DFT results

Task: estimate the PBE result for spinel O4Sc2Zn.
Answer: hole eff. mass (directional harmonic avg.) 0.970 mₑ, Hill-averaged shear modulus G_H 74.68 GPa, Hill-averaged Young's modulus 191.8 GPa, elastic stiffness coefficient c11 225.4 GPa, elastic stiffness coefficient c12 109.2 GPa and elastic stiffness coefficient c44 88.29 GPa

Task: estimate the PET-OMAD-S+D3(BJ) (machine-learned potential) result for a two-dimensional crystal of ordered W0.5Mo0.5S1.5Se0.5 [Cm, No. 8] (1 layer).
Answer: cleaving energy 0.9 J/m²

Q: What does LDA (VWN) give for the NiSi(010) surface [Pmmn, No. 59] (6.5 Å film) (remark: doubtful: it includes the strain energy of another functional's geometry)?
A: The surface energy σ is 2.0 J/m².

Q: What does HSE06@PBE give for BiS3Sb [R3m, No. 160]?
A: The calculated direct gap E_g,dir is 0.806 eV.

Task: estimate the r2SCAN result for lithium at the magnesium position (Li_{Mg}) in CsCl-type MgSc (1 in 16).
Answer: a-axis lattice constant 3.594 Å, mean distance between the dopant and its 8 nearest neighbours 3.074 Å and atomic volume change ΔΩ/Ω_0 -0.347 %

Task: estimate the r2SCAN result for L12 Ag3Mg.
Answer: a-axis lattice constant 4.119 Å, density ρ 8.267 g/cm3, average distance from each atom to its closest neighbor 2.913 Å and smallest interatomic separation 2.913 Å
Experiment gives it a = 4.109 Å (diffraction).

Q: What does HSE03 give for the (100) surface of rutile TiO2 [P42/mnm] (9.2 Å film)?
A: The valence band maximum below the vacuum level is 8.7 eV.
Experimentally, TiO2 (P42/mnm) has an ionisation energy of 7.67 eV (single crystal, (110) face, UPS work function plus XPS valence-band edge).

Task: estimate the PBE+D3(BJ) result for a neutral B vacancy in AlBAs2 [P-4m2] (32-atom cell) (remark: doubtful: the moment doesn't fit the electron count, so bands are partly filled on this k-mesh).
Answer: cell spin magnetic moment 0.777 Bohr magnetons and highest spin magnetic moment among all atomic sites 0.099 Bohr magnetons

Q: What does PBE give for Bi2Te3 [R-3m, No. 166] (remark: doubtful: it includes the strain energy of another functional's geometry)?
A: The formation energy from the elements is -0.2 eV atom⁻¹.
When it is measured, the formation enthalpy is -77.4 kJ/mol (298 K).

Q: What does PET-MAD-S 1.6 (machine-learned potential) give for ordered Ge1.5Si1.5N4 [Pm, No. 6]?
A: The average volume per atom is 11 Å^3/atom.

Task: estimate the r2SCAN result for TaNbW2S7O [Cm] (remark: doubtful: the cell and its end members may not have kept one structure).
Answer: energy of mixing ΔE_mix (reference states: TaNbW2O8 and TaNbW2S8, both in space group Cmm2) 49.42 meV/atom

Q: What does PBE give for Ti2IrNiSi2 [P21/m]?
A: The average volume per atom is 14 Å^3/atom.

Q: What does PBE give for the (100) surface of IrCo2 [Immm] (5.1 Å film) (remark: doubtful)?
A: The E_vac − E_F is 4.7 eV.

Task: estimate the LDA result for Ga6S2Se3Te [Cm, No. 8].
Answer: calculated VBM–CBM gap 0.7 eV

Task: estimate the rev-vdW-DF2 result for Ge2NbSi2Ti [F222, No. 22] (remark: doubtful: it includes the strain energy of another functional's geometry).
Answer: formation energy from the elements -0.4 eV atom⁻¹

Task: estimate the PBE result for Al3Rh2Ru [P-3m1, No. 164].
Answer: unscreened plasma frequency along c 4.714 eV, direction-averaged ρλ 15.54 10⁻¹⁶ Ω m², resistivity–mean free path product in the basal plane 14.47 10⁻¹⁶ Ω m², (ρλ)_c 18.22 10⁻¹⁶ Ω m², energy of mixing ΔE_mix (reference states: RuAl and RhAl, both in space group Pm-3m) -51.46 meV/atom and Poisson's ratio (Voigt–Reuss–Hill average) 0.256

Q: What does PBEsol give for GeSi11 [Cm, No. 8]?
A: The a-axis lattice constant is 14.31 Å, the unit cell dimension b is 3.842 Å and the lattice parameter c is 9.189 Å.

Q: What does PBE give for the (111) surface of L12 La3In [Pm-3m] (14.7 Å film)?
A: The surface energy σ is 0.7 J/m².

Task: estimate the PBEsol result for the CuGaSSe(010) surface [Cc, No. 9] (15.4 Å film).
Answer: average distance from each atom to its closest neighbor 2.295 Å, distance between the top and bottom atomic planes of the slab 14.09 Å and smallest interatomic separation 2.192 Å

Task: estimate the r2SCAN result for Ga6N5P [Cm, No. 8].
Answer: highest Γ-point phonon frequency of the simulation cell 781.6 1/cm and energy of mixing ΔE_mix (reference states: GaP and GaN, both in space group R-3m) 47.77 meV/atom

Q: What does mBJ give for GeN8Si2Zr3 [Pm, No. 6] (remark: doubtful)?
A: The hole eff. mass (directional harmonic avg.) is 2.405 mₑ.

Q: What does LAK give for the AlAs(110) surface (12.2 Å film)?
A: The valence band maximum below the vacuum level is 5.7 eV.
In the lab, AlAs (F-43m) shows an ionisation energy of 6 eV.

Task: estimate the r2SCAN+D3(BJ) result for the (101) surface of Th2Cu [I4/mcm] (4.4 Å film).
Answer: near-Fermi-level density of states (DOS, window half-width ≈ 0.2 eV) 1.043 states/eV per atom

Q: What does HSEsol give for GeLuScTiO6 [R3] (remark: doubtful: it includes the strain energy of another functional's geometry)?
A: The energy of mixing ΔE_mix (reference states: GeSc2TiO6 and GeLu2TiO6, both in space group R3) is -9.955 meV/atom.

Task: estimate the PBE result for Cu3Zn [P-6m2, No. 187].
Answer: average volume per atom 12 Å^3/atom

Q: What does PBE give for ordered W0.5Mo0.5O3 [P4/n, No. 85]?
A: The calculated largest energy gap near the Fermi level is 0.541 eV and the calculated HOMO-LUMO energy gap ΔE_HL is 0.541 eV.

Q: What does BLYP give for the F3Rh(11-20) surface [R-3c, No. 167] (12.2 Å film)?
A: The CBM depth below vacuum is 6.5 eV.

Task: estimate the PBE result for the neutral carbon interstitial (C_{i}) in InSn3 [Pm-3m, No. 221] (32-atom cell).
Answer: largest displacement of a host atom 0.398 Å

Q: What does PET-OMat-S+D3(BJ) (machine-learned potential) give for the (11-20) surface of wurtzite CdTe [P63mc] (7.0 Å film)?
A: The surface energy σ is 0.3 J/m².

Q: What does PBE give for ordered Hf0.5Ti0.5Si [P2_1/m, No. 11]?
A: The average volume per atom is 16 Å^3/atom.

Q: What does WC give for the (010) surface plane of diaspore (AlHO2) [Pnma, No. 62] (5.7 Å film)?
A: The calculated direct gap E_g,dir is 4.472 eV.

Task: estimate the r2SCAN result for the (0001) surface of 4H-Ge [P63/mmc] (6.6 Å film, hydrogen-capped).
Answer: CBM depth below vacuum 3.7 eV